Calculated properties

In the lab, PtAl2 (Fm-3m) shows a formation enthalpy of -252 kJ/mol (quoted from the de Boer and Pretorius compilations).
Q: What does SCAN give for CaF2-type PtAl₂?
A: The ΔHf is -1.17 eV per atom.

Q: What does r2SCAN+rVV10 give for Hf₂Ti₂Ru (R3̄m, No. 166)?
A: The volume is 17.8 Å³/atom.

Q: What does HSE give for PtSSe (Pmn21)?
A: The calculated E_gap is 0.99 eV.

Q: What does WC give for CaPtAl₂ (R3m, No. 160) (remark: doubtful: it includes the strain energy of another functional's geometry)?
A: The ΔHf is -0.76 eV per atom.

Task: estimate the r²SCAN result for RbCdSbBr₃Cl₃ (P1, No. 1) (remark: without LO-TO splitting).
Answer: highest optical phonon frequency at Γ 228 1/cm

Task: estimate the GGA-PBEsol result for Zr₅Co (P4/mmm, No. 123).
Answer: volume 19.9 Å³/atom

Q: What does DD-RSH-CAM give for NaPtO₆I (P312, No. 149)?
A: The calculated minimum direct band gap is 5.641 eV.

Task: estimate the GGA-PBEsol result for RhGe₂ (Pnnm, No. 58).
Answer: resistivity ρ at 300 K 24.4 μΩ·cm

Task: estimate the GGA-PBEsol result for GaIn₂AlN₄ (I4̄, No. 82).
Answer: calculated minimum direct band gap 0.950 eV

Task: estimate the r²SCAN result for monoclinic VBiO₄.
Answer: ΔHf -2.12 eV per atom

Q: What does r²SCAN give for Ag₄Cl₃Br (I4̄2m, No. 121) (-1.5% [001] uniaxial strain)?
A: The a is 6.095 Å, the lattice constant c is 11.92 Å, the density is 4.633 g/cm3, the ⟨dNN⟩ is 2.607 Å, the d_min(Ag–first shell) is 2.592 Å and the largest Ag–ligand distance in the first coordination shell is 2.701 Å.

Q: What does r²SCAN give for BaMgTl₂Cl₆ (R3̄, No. 148)?
A: The ΔHf is -1.97 eV per atom.